Crystal & Space group & Case & Functional & Remark & Result & measured \\
\hline
ordered In0.5Ga0.5Se & - & two-dimensional (2D) nanosheet, bilayer, 180° twist, Se on top of In & LDA & doubtful & IP 5.99 eV & - \\
In2AlGaN4 & #8 & superlattice with a 1 + 1 repeat & PBEsol & - & avg. distance from Al to its 4 NNs 1.936 Å; avg. distance from Ga to its 4 NNs 1.979 Å & - \\
ordered SnTe0.5Se0.5 & #123 & - & optB88-vdW & - & average volume per atom 30.5 A^3/atom & - \\
Tl2O & - & sheet, two layers, turned 180°, Tl over Tl & PBE+D3(BJ) & - & EA 4.01 eV & - \\
LiCuClBr & #6 & superlattice with a 1 + 1 repeat & PBEsol & - & average volume per atom 21.0 A^3/atom & - \\
molybdenum(IV) selenide & - & two-dimensional (2D) nanosheet, 180°-twisted bilayer, Se-on-Se stacking & PBE+D3(BJ) & - & EA 3.87 eV & - \\
MnP-type palladium monosilicide & - & - & PBEsol & - & lattice parameter a 5.545 Å; unit cell dimension b 3.452 Å; c lattice constant 6.077 Å; theoretical density 7.680 g/cc; nearest-neighbor distance averaged over all atoms 2.430 Å; avg. distance from Pd to its 10 NNs 2.650 Å & a = 5.65, b = 3.4, c = 6.15 Å (powder, X-ray diffraction, on the paper's own axes), density = 7.69 g/cm³ \\
cubic Laves phase HfZn2 & - & - & PET-OMat-S (machine-learned potential) & - & average volume per atom 16.5 A^3/atom & volume = 16.34 Å³/atom (diffraction) \\